DFT results

We ran GLLB-SC on W3MoTe8 (space group P-6m2) and found that its calculated smallest direct gap is 1.181 eV.
Experiment gives unstrained LiN2P (I-42d) a volume of 9.31 Å³/atom (diffraction). We ran PET-MAD-S 1.6 (machine-learned potential) on chalcopyrite-type LiN2P ((001) biaxial strain, ε = -1%) and found that its volume is 9.2 Å³ per atom.
When CoFe2Ni2 (space group #166) is calculated with PBEsol, the E_f is 0.04 eV/atom.
When B4InSb5 (space group #8) is calculated with PBEsol, the density ρ is 6.264 g/cc, the average nearest-neighbor distance ⟨d_NN⟩ is 2.321 Å, the unit cell dimension a is 12.81 Å, the lattice parameter b is 3.774 Å, the c is 9.576 Å and the conventional unit-cell parameter β is 118.6 degrees.
When AuInSeTe (space group #160) is calculated with BLYP, the volume is 35.0 Å³ per atom.
We ran PBEsol on HfV3Si4 (space group Pm) and found that its calculated E_g is 0.00 eV.
When HfSSe (space group #11) (ε_[001] = +0.8%, uniaxial) is calculated with PBE, the calculated smallest direct gap is 0.737 eV.
We ran vdW-DF on Bi2LiNaO6 (space group #146) (remark: doubtful: it includes the strain energy of another functional's geometry) and found that its E_f is -1.12 eV/atom.
When CoPt2RuSi8 (space group #10) is calculated with PBE, the average DOS within approximately ±0.4 eV of the Fermi level is 0.270 states/eV per atom.
When Ba2O6PbTi (space group #38) ((001) biaxial strain, ε = +3%) is calculated with PBE, the volume is 15.7 Å³ per atom.
When Al (space group Im-3m) is calculated with PBE (remark: doubtful: the cell is unstable against strain in DFT), the single-crystal elastic constant C11 is 47.97 GPa, the single-crystal elastic constant C12 is 79.77 GPa and the single-crystal elastic constant C44 is 40.54 GPa.
We ran revTPSS on Ge3Si11 (space group #160) (ε_[0001] = -0.5%, uniaxial) and found that its calculated smallest direct gap is 1.010 eV.